Simulation summary

According to DFT-r2SCAN, a (1 1 0)-oriented surface of Mn₃Ga [No. 221] has a surface energy of 1.7 J/m². At the DFT-r2SCAN level, AuGeNbO₅ [No. 166] shows an energy of formation of -1.7 eV per atom. According to r2SCAN+U, Y2CuMnO5 [Pmn21] has a net moment of 0.0 μB per atom. At the DFT-HSE06 level, GdBiO₃ [No. 194] shows a computed band gap of 1.6 eV. Measurements on GdBiO3 (fluorite-type cubic, Fm-3m) find a band gap of 2.25 eV (powder, UV-Vis diffuse reflectance). At the DFT-r2SCAN level, SrLaCuN₂ [No. 99] shows a volume of 18 Å³ per atom. At the DFT-r2SCAN level, KBe4P3 [P4/mmm] shows a density of 2.22 g/cm³, an energy above competing phases of -45 meV/atom and a cohesive energy of 3.75 eV/atom. At the DFT-r2SCAN level, InGaTiO5 [Pnma] shows an energy of formation of -2.4 eV per atom. According to DFT-r2SCAN, Tl2InTaS5 [Pc] has a net moment of 0.0 μB per atom. According to r2SCAN+rVV10, Ag₃InGeO₅ [No. 2] has a volume of 14 Å³ per atom. According to r2SCAN+rVV10, TaNbSb₂ [No. 44] has a density of 10.24 g/cm³, an energy above competing phases of 166 meV/atom, a cohesive energy of 5.31 eV/atom and a states at Fermi level of 0.10 per eV per atom. According to DFT-r2SCAN, VRu3Si2 [Cmcm] (remark: the magnetic order is undecided) has a largest atomic moment of 0.98 μB, a magnetisation of 0.00 T, a size of the spin polarisation at Fermi level of 0.00 % and a lead of parallel spins over the best other order of 0.0 meV per magnetic atom. According to r2SCAN+U, CrMoO₅ [No. 2] has a bulk modulus of 37 GPa.